Computed values

compound	symmetry	case	method	n(589 nm) with excitonic effects	measured
Ba2Ga2O5	C2/m	-	HSE06+BSE	2.038	-
Rb2CaThO4	P2/m	(010) biaxial strain, ε∥ = +3.6%, ε⊥ = 0	HSE06+BSE	1.964	-
Al2B3N5	R3m	-0.75% (0001) biaxial strain	HSE06+BSE	2.142	-
CdAlSiN3	P21	-	G0W0+BSE	2.260	-
ZnAl2GeO6	R3	on the lattice of ZnAl2SnO6	G0W0+BSE	1.914	-
ilmenite-type calcium metastannate	-	-	HSE06+BSE	2.016	-
ordered Ga0.25Al0.75N	R-3m	-	HSE06+BSE	2.366	-
hexagonal yttrium(III) oxide	P-3m1	+2.25% [1-100] uniaxial strain	HSE06+BSE	2.171	unstrained Y2O3 (Ia-3): refractive index = 1.92 (average index)
ordered Sc0.25Ga0.25Al0.5N	Cmmm	+2.4% uniaxial deformation along [100], cell otherwise fixed	HSE06+BSE	2.583	-
B4 magnesium monoxide	-	-	HSE06+BSE	1.778	MgO (Fm-3m): refractive index = 1.74 (mean index)
B1 baria	-	-2.4% (001) biaxial strain	HSE06+BSE	2.164	unstrained BaO (Fm-3m): refractive index = 1.98 (at 589 nm, made by fusion)
boron nitride	Fm-3m	-	G0W0+BSE	2.951	BN (phase not stated): refractive index = 2.117 (at 589 nm, cation coordination 4, mean if anisotropic)
CsBeCl3	Cmc21	-	HSE06+BSE	1.760	-
Ga6ScAlO12	R-3	-	HSE06+BSE	2.070	-
wurtzite ZnS	P63mc	+4.5% shear strain between [0001] and [11-20]	HSE06+BSE	2.589	unstrained ZnS (F-43m): refractive index = 2.34 (at 671 nm)
AlB2N3	Cm	+1% (001) biaxial strain	HSE06+BSE	2.333	-
LaSc2LuO6	P3m1	-	HSE06+BSE	2.151	-
ordered Na1.5Li0.5Te	P-4m2	-	HSE06+BSE	2.643	-
K2Mg2Si2O7	P-31m	at 4.5 GPa	HSE06+BSE	1.752	-
ordered Sn0.2Si0.8C	I-4	-	HSE06+BSE	2.815	-
Mg3ZnO4	P4/mmm	-4.5% uniaxial strain along [100], other dimensions held	HSE06+BSE	1.918	-
GeSiO4	I41md	+1% uniaxial strain along [110]	G0W0+BSE	1.903	-
hexagonal caesium magnesium chloride	-	-	HSE06+BSE	1.785	-
ordered Ga0.2Al0.8N	R3m	-	HSE06+BSE	2.157	-